Computed values

compound; symmetry; case; method; remark; result; lab value
Th2PdAu3; P-6m2; -; r2SCAN+rVV10; -; density of states within about 0.2 eV of the Fermi level 0.704 states/eV per atom; -
MgSe2; I4/mmm, #139; -; PBE+D3; -; "density of states within about 0.2 eV of the Fermi level 0.373 states/eV per atom; mean Fermi velocity 4.424 10⁵ m/s"; -
Zr4AlCd; P-6m2, #187; -; rSCAN; -; density of states within about 0.2 eV of the Fermi level 0.764 states/eV per atom; -
NbSe2; -; free-standing 2D crystal, strained +1.2% along both in-plane axes; DFT-PBE; -; "density of states within about 0.2 eV of the Fermi level 0.936 states/eV per atom; energy relative to the unstrained cell 3.357 meV/atom; mean in-plane stress, positive in tension 1.379 N/m"; -
CsCl-type RhAl; -; at a pressure of 5 GPa; DFT-PBEsol; -; "density of states within about 0.2 eV of the Fermi level 0.251 states/eV per atom; mean Fermi velocity 5.937 10⁵ m/s; melting point 2923 K"; RhAl (Pm-3m) at ambient pressure: melting point 2333 K (phase-diagram study by thermal analysis)
MoReSe4; Cm, #8; -; r2SCAN+rVV10; -; density of states within about 0.2 eV of the Fermi level 0.416 states/eV per atom; -
W2MoN3; Amm2; +2% biaxial strain in the (001) plane; DFT-PBEsol; -; "density of states within about 0.2 eV of the Fermi level 0.537 states/eV per atom; energy relative to the unstrained cell 19.53 meV/atom; mean in-plane stress, positive in tension 15.28 GPa"; -
ordered Ta0.5Nb0.5N; Pmm2, #25; -; DFT-PBE; -; "density of states within about 0.2 eV of the Fermi level 0.061 states/eV per atom; shear modulus (Hill average) 226.6 GPa; Young's modulus (Hill average) 550.8 GPa; Poisson's ratio (Hill average) 0.215; longitudinal speed of sound in a polycrystal 7.389 km/s; transverse speed of sound in a polycrystal 4.451 km/s"; -
LaPt3B; P6/mmm, #191; +1.6% (0001) biaxial strain, out-of-plane dimension fixed; DFT (r2SCAN); -; "density of states within about 0.2 eV of the Fermi level 0.410 states/eV per atom; energy relative to the unstrained cell 10.96 meV/atom; mean in-plane stress, positive in tension 6.028 GPa"; -
InGaAsSb; P3m1, #156; biaxial ε_∥ = +1%, (0001) plane; DFT (r2SCAN); -; density of states within about 0.2 eV of the Fermi level 0.091 states/eV per atom; -
LaBe; Pm-3m, #221; -; DFT-PBE; -; "density of states within about 0.2 eV of the Fermi level 0.854 states/eV per atom; mean Fermi velocity 4.818 10⁵ m/s"; -
NbMo3C2N2; Pm; -0.8% biaxial strain in the (010) plane; BLYP; -; "density of states within about 0.2 eV of the Fermi level 0.292 states/eV per atom; energy relative to the unstrained cell 3.073 meV/atom; mean in-plane stress, positive in tension -5.557 GPa"; -
Nb3Mo2CN4; Amm2, #38; biaxial ε_∥ = +0.75%, (001) plane; WC; -; "density of states within about 0.2 eV of the Fermi level 0.212 states/eV per atom; energy relative to the unstrained cell 2.934 meV/atom; mean in-plane stress, positive in tension 5.827 GPa"; -
Hf2HgN2; P4mm; -; PW91; -; density of states within about 0.2 eV of the Fermi level 0.420 states/eV per atom; -
PtGe; R3m, #160; cell parameters taken from SnGe; DFT-PBEsol; -; density of states within about 0.2 eV of the Fermi level 0.528 states/eV per atom; -
WC; P6_3mc, #186; -; LDA (VWN); -; density of states within about 0.2 eV of the Fermi level 0.443 states/eV per atom; -
Al3Fe; Pm-3m; -2.4% biaxial strain in the (110) plane; rev-vdW-DF2; doubtful; "density of states within about 0.2 eV of the Fermi level 0.707 states/eV per atom; mean Fermi velocity 3.727 10⁵ m/s; energy relative to the unstrained cell 13.12 meV/atom; mean in-plane stress, positive in tension -6.549 GPa"; -
PtCu5; Cmmm, #65; +1% [001] uniaxial strain; DFT (r2SCAN); -; "density of states within about 0.2 eV of the Fermi level 0.294 states/eV per atom; energy relative to the unstrained cell 0.382 meV/atom; uniaxial stress, positive in tension 1.117 GPa"; -
NaCl-type InSb; -; -1% [111] uniaxial strain; DFT (r2SCAN); doubtful: the k-mesh, or the interpolation on it, may be too coarse; "density of states within about 0.2 eV of the Fermi level 0.599 states/eV per atom; mean Fermi velocity 9.839 10⁵ m/s"; -
Pt2Ni3Cu5; C2/m, #12; +3% [100] uniaxial strain; WC; doubtful; density of states within about 0.2 eV of the Fermi level 0.689 states/eV per atom; -
TiNiGe2Si2; F222, #22; -; DFT-PBEsol; -; density of states within about 0.2 eV of the Fermi level 0.611 states/eV per atom; -
ordered Hf0.4Ti0.6N; R-3m, #166; -1.5% [0001] uniaxial strain; DFT-PBEsol; -; density of states within about 0.2 eV of the Fermi level 0.389 states/eV per atom; -
InBSb2; P-4m2, #115; -; DFT (r2SCAN); -; density of states within about 0.2 eV of the Fermi level 0.073 states/eV per atom; -
MgSnSTe; P4/mmm, #123; at a pressure of 2 GPa; TPSS; -; density of states within about 0.2 eV of the Fermi level 0.087 states/eV per atom; -